formula  space group  case  functional  remark  result  observed
ZnMoO4  P-1  -  HSE06 hybrid DFT  -  theoretical energy band gap 5.32 eV  optical gap = 3.96 eV (roughly, as the cut-off of a 2 mm thickness, at an unstated temperature, by optical transmission, on a single crystal)
Ta3Al  Cmcm  (2 2 1) surface plane  r2SCAN meta-GGA  -  γ_surf 2.51 J/m^2  -
Y3Cu5  Cmcm  (0 1 0) surface plane  r2SCAN meta-GGA  -  γ_surf 1.12 J/m^2  -
CaAlB4  Cmmm  -  r2SCAN meta-GGA  -  density ρ 3.00 g/cm³; decomposition energy ΔEd (compound minus competing phases) 84 meV/atom; cohesive energy per atom 5.42 eV per atom; DOS(EF) 0.10 per eV per atom  -
MnCoAs  Pnma  (1 0 1) surface plane  r2SCAN meta-GGA  -  γ_surf 1.29 J/m^2  -
IrCuAl2  P4/mmm  -  r2SCAN+rVV10  -  heat of formation -0.62 eV per atom  -
Sc2NpO6  P42/mnm  -  r2SCAN meta-GGA  -  bulk modulus B0 169 GPa  -
Er3AlN  Pm-3m  -  r2SCAN meta-GGA  4f moments left out  net magnetic moment μ 0.00 Bohr magnetons per atom  -
Ti7GeO16  Pc  -  r2SCAN meta-GGA  -  bulk modulus B0 232 GPa  -
Co4Ni15Ge  P4/mmm  interstitial Ne  r2SCAN meta-GGA  with the framework broken  binding energy for single-Ne insertion -7.49 eV  -
MnBe8Sn3Si4P16  I-4  -  r2SCAN meta-GGA  the magnetic order is undecided  largest site-resolved magnetic moment 3.41 μB; magnetization 0.06 T; magnitude of the spin polarisation of the Fermi-level density of states 100 %; min(E_non-FM) − EFM -2 meV per magnetic atom  -
Hf2Ti2C3  C2/m  (31-1) surface  r2SCAN meta-GGA  on (31−1), O next to Hf, H to C and Hf  r2SCAN activation energy for dissociation of adsorbed H2O 0.26 eV; energy of the H2O dissociation transition state with the r2SCAN functional -0.545 eV  -
NiIrCl6  C2  -  r2SCAN+rVV10  -  E_exf 16.1 meV/Å^2  -
Ta4GeB  P4/mcc  (100) surface  r2SCAN meta-GGA  -  γ_surf 2.67 J/m^2  -
Au31InS16  R-3m  -  B3LYP  -  V/N 26.9 Å³/atom  -
ordered Sc0.5In0.5N  Pmma  -  G0W0 from r2SCAN  -  theoretical Eg (G0W0) 1.87 eV  -